Simulation summary

PET-OMat-S (machine-learned potential) run on wurtzite ZnS (P63mc), +2.25% biaxial strain in the (0001) plane (remark: without LO-TO splitting) finished: highest phonon wavenumber at q = 0 (without LO–TO splitting) = 319 1/cm [observed: unstrained ZnS (F-43m): highest zone-centre phonon 277.5 cm⁻¹ (16 K, Raman scattering)]
DFT-PBEsol run on α-caesium chloride (Pm-3m, no. 221), at 1.5 GPa (remark: without LO-TO splitting) finished: highest phonon wavenumber at q = 0 (without LO–TO splitting) = 114 1/cm [observed: CsCl (Pm-3m): highest zone-centre phonon 101 cm⁻¹ (film, far-infrared transmission)]
PET-OMat-S (machine-learned potential) run on rhombohedral KICl2 (potassium iododichloride) (R-3m, no. 166) (remark: without LO-TO splitting) finished: highest phonon wavenumber at q = 0 (without LO–TO splitting) = 239 1/cm
PET-MAD-S 1.6 (machine-learned potential) run on rutile tin(IV) oxide (P42/mnm, no. 136), +1% uniaxial strain along [001] (remark: without LO-TO splitting) finished: highest phonon wavenumber at q = 0 (without LO–TO splitting) = 758 1/cm [observed: unstrained SnO2 (rutile, P42/mnm): highest zone-centre phonon 782 cm⁻¹ (single crystal, B2g, Raman active)]
DFT-PBE run on hexagonal HfZrN2 (P-6m2, no. 187) (remark: without LO-TO splitting) finished: highest phonon wavenumber at q = 0 (without LO–TO splitting) = 632 1/cm
DFT-PBEsol run on YSe (Fm-3m), on the lattice of YS (remark: without LO-TO splitting) finished: highest phonon wavenumber at q = 0 (without LO–TO splitting) = 266 1/cm
PET-OMAD-S (machine-learned potential) run on 4H-germanium, started as P63/mmc (remark: without LO-TO splitting) finished: highest phonon wavenumber at q = 0 (without LO–TO splitting) = 284 1/cm [observed: Ge (Fd-3m): highest zone-centre phonon 300 cm⁻¹ (at room temperature, by Raman spectroscopy, on intrinsic Ge)]
DFT-PBE run on zinc-blende SiGe (remark: without LO-TO splitting) finished: highest phonon wavenumber at q = 0 (without LO–TO splitting) = 399 1/cm [observed: Si0.5Ge0.5 (diamond-type random alloy, Fd-3m): highest zone-centre phonon 490 cm⁻¹ (film, 300 K, Raman scattering)]